Calculated properties

Compound, Space group, Case, Method, Volume [Å³ per atom], experiment
ZrRhAs, F-43m, -, PBEsol, 18.3, -
CaZnGa2Al, #119, +3% (001) biaxial strain, HSE06, 20.5, -
V4NiPd, #10, -, vdW-DF2, 14.0, -
FeSi-type RuGe, -, +1.5% (111) biaxial strain, PET-OMat-S (machine-learned potential), 14.9, -
In4Sb3Se, #121, -, HSE06, 35.0, -
L10 FePt, P4/mmm, -, MACE-MPA-0 (machine-learned potential), 14.1, volume 13.70 Å³/atom (diffraction)
Ca4Zn2SbAsBi2, #8, -, PET-OMAD-S (machine-learned potential), 26.6, -
NbMo2Pt, #131, -, r²SCAN, 16.0, -
LuSc2S4, C2/m, -, HSE12s, 21.0, -
ZnInF6, #148, -, PET-MAD-S 1.6 (machine-learned potential), 12.9, -
K6Hg3O, #12, under 2 GPa pressure, PBEsol, 30.5, -
K2CdGeSe4, #121, -, r²SCAN, 27.8, -
ZrTi, #187, periodic 3/3 multilayer, PBEsol, 19.6, -
Co3RhFe2Ga2, #69, -, HISS, 12.7, -
Sr2K3TlO4, Cm, -, r2SCAN+D3(BJ), 20.9, -
Mo2WB6, #166, -, PET-OMat-S (machine-learned potential), 8.8, -